Crystal  Symmetry  System  Functional  Remark  Result  experiment
ZrS3  P21/m  +4.5% shear strain between [001] and [010]  GFN1-xTB (tight binding)  doubtful: it relaxed to a cell whose proportions differ from the given one's by over 8%  mh* (harmonic average over directions) 1.377 m0; energy difference ΔE with respect to the unstrained lattice 4.165 meV per atom; shear stress component 1.534 GPa  unstrained ZrS3 (P21/m): hole mass 0.87 m_e (along b, nano-ARPES)
AcCuF6  R-3m  -  DFT-r2SCAN  not the ground state; doubtful  mh* (harmonic average over directions) 1.559 m0  -
B4N3P  Amm2  -  WC  -  mh* (harmonic average over directions) 0.294 m0  -
C3H6CrN2O6  P21/m  -2.25% biaxial strain in the (001) plane  DFT-r2SCAN  doubtful  mh* (harmonic average over directions) 4.596 m0  -
PbHfO3  Amm2  on the lattice of PbTiO3  PBEsol+U  -  mh* (harmonic average over directions) 0.435 m0  -
C3H6Cl6Si3  P-1  at 0.5 GPa  rVV10  -  mh* (harmonic average over directions) 2.664 m0  -
Ge2H12B2N2  P21/c  -  r2SCAN+rVV10  doubtful  mh* (harmonic average over directions) 2.148 m0  -
Pb2ZrTiO6  Pmm2  -0.75% biaxial strain in the (001) plane  r2SCAN+rVV10  doubtful  mh* (harmonic average over directions) 0.527 m0  -
Cd5SeTe4  I-4  -  DFT-r2SCAN  -  mh* (harmonic average over directions) 0.211 m0  -
ZrMo2O8  P-3m1  +2% uniaxial strain along [1-100]  GLLB-SC  doubtful  mh* (harmonic average over directions) 4.371 m0  -
Na3Mn2AsO6  C2/m  -  DFT-r2SCAN  doubtful  mh* (harmonic average over directions) 3.899 m0  -
Ba4As2S  Fd-3m  -  DFT-PBEsol  -  mh* (harmonic average over directions) 1.352 m0; GH 6.00 GPa; Hill Young's modulus EH 16.82 GPa; c11 32.92 GPa; c12 26.52 GPa  -
Ba5Se4Te  I4/m  -  TASK  -  mh* (harmonic average over directions) 0.579 m0  -
Rb2GeBr3Cl2I  P1  -  rMGGAC  -  mh* (harmonic average over directions) 0.937 m0; median of the optical transition energies 8.347 eV  -
SbNO  I212121  -4.5% uniaxial strain along [001], other dimensions held  DFT (LDA)  -  mh* (harmonic average over directions) 1.786 m0; energy difference ΔE with respect to the unstrained lattice 2.891 meV per atom; stress along the uniaxial loading direction (positive for tension) -1.074 GPa  -
HgCN2  P21/c  at 8 GPa  r2SCAN+rVV10  -  mh* (harmonic average over directions) 1.645 m0  -